Calculated properties

[vdW-DF-cx] Cu2NiPbO4 [P2/m, monoclinic] (remark: not the ground state): magnetic moment = 0.24 μB/atom
[DFT (r2SCAN)] Cr5S4 [I4/m, tetragonal] (remark: not the ground state; doubtful): lowest optical phonon at the zone centre (negative if imaginary) = 95.33 cm⁻¹
[DFT (PBEsol)] AgIrS2 [R3m]: lowest optical phonon at the zone centre (negative if imaginary) = 21.94 cm⁻¹
[DFT (r2SCAN)] NiRu3Cu8 [P-3m1, trigonal]: density of states within about 0.4 eV of the Fermi level = 0.699 states/eV per atom
[PBEsol+SOC] Mn2RhB2 [Cmmm], +3% shear strain between [010] and [001]: magnetic moment = 1.11 μB/atom
[HSE06+D3(BJ)] Bi2Te5 [C2/m, monoclinic]: volume = 32.5 Å³/atom
[DFT (LDA)] PNO [Cc, monoclinic]: volume = 11.8 Å³/atom
[hybrid DFT (HSE06)] LaBS3 [C2/m]: theoretical smallest direct gap = 2.881 eV [experimental value: LaBS3 (Pna21): band gap 3.18 eV]
[DFT (r2SCAN)] HfVF6 [Fm-3m, cubic]: lowest optical phonon at the zone centre (negative if imaginary) = -32.65 cm⁻¹
[DFT (r2SCAN)] Cd3HgZn3Se7 [R3m], on the lattice of Cd3HgZn3S7: theoretical smallest direct gap = 0.829 eV
[SCAN] SnSiO4 [C2221] (remark: doubtful): hole mass (harmonic mean over directions) = 3.848 m_e
[DFT (PBEsol)] Li5Br4F [R-3m]: lowest optical phonon at the zone centre (negative if imaginary) = -165.5 cm⁻¹, mean electronic relative permittivity = 3.393, long-wavelength refractive index (mean over directions) = 1.842, birefringence (extraordinary less ordinary index) = -0.032
[PET-OMat-S (machine-learned potential)] bcc tantalum: volume = 18.3 Å³/atom [experimental value: volume 18.01 Å³/atom (diffraction)]
[PET-OMAD-S+D3(BJ) (machine-learned potential)] KLiBe2Sb2 [P-3m1]: bulk modulus = 45 GPa
[PET-OMat-S (machine-learned potential)] CdZn4Se2Te3 [R3m, rhombohedral], +2% uniaxial deformation along [1-100], cell otherwise fixed: lowest optical phonon at the zone centre (negative if imaginary) = 23.81 cm⁻¹
[DFT (r2SCAN)] Pb2Cd2S3Te [Cm, monoclinic], uniaxial strain ∥ [010]: +0.8% (remark: doubtful: this method may have relaxed the cell to another structure than the given one): lowest optical phonon at the zone centre (negative if imaginary) = 31.25 cm⁻¹